{"compound": "zincblende mercuric telluride", "method": "vdW-DF-cx", "E_f [eV per atom]": -0.1, "experimental value": "formation enthalpy -7.6 kcal/mol (298 K)"}
{"compound": "rhombohedral gallium trifluoride", "method": "DFT (PBEsol)", "E_f [eV per atom]": -2.6, "experimental value": "formation enthalpy -1160 kJ/mol (298 K, thermochemical tables)"}